| compound | symmetry | experiment | functional | V/N [Å^3/atom] |
|---|---|---|---|---|
| Ti2Zn3Ge | P63/mmc | - | DFT (r2SCAN) | 14.9 |
| YZr2Te3 | C2/m | - | r2SCAN+rVV10 | 25.8 |
| InGeTe | R-3m | - | rev-vdW-DF2 | 31.7 |
| tetragonal Ta2Zn4N | I4122, tetragonal | - | DFT (r2SCAN) | 13.6 |
| In2Te3 | Imm2 | In2Te3 (F-43m): volume 35.18 Å³/atom (diffraction) | r2SCAN+rVV10 | 36.0 |
| Fe4SnSe3S2 | P21/m | - | r2SCAN+rVV10 | 21.5 |
| trigonal CuBiSb2 | P-3, trigonal | - | r2SCAN+rVV10 | 27.0 |
| Ca3WInAs5 | P63/m | - | DFT (r2SCAN) | 25.4 |
| rhombohedral Hf3Ta3Bi2 | R32, rhombohedral | - | DFT (r2SCAN) | 20.7 |
| Cu2Pd3Se4 | P21 | - | DFT (r2SCAN) | 18.6 |
| Bi2Cu2O5 | Pcc2 | - | r2SCAN+rVV10 | 13.4 |
| orthorhombic Mg2(SO4)S | P212121, orthorhombic | - | r2SCAN+rVV10 | 13.0 |
| monoclinic Mo4O11 | Pc, monoclinic | Mo4O11 (Pna21): volume 15.03 Å³/atom (diffraction) | r2SCAN+U | 15.1 |
| monoclinic SrSiF6·2H2O | C2/m, monoclinic | - | DFT (r2SCAN) | 10.1 |
| monoclinic B2S3 | C2, monoclinic | B2S3 (P21/c): volume 20.04 Å³/atom (diffraction) | DFT (r2SCAN) | 23.0 |
| hexagonal ScB3S6 | P63/m, hexagonal | - | r2SCAN+rVV10 | 21.5 |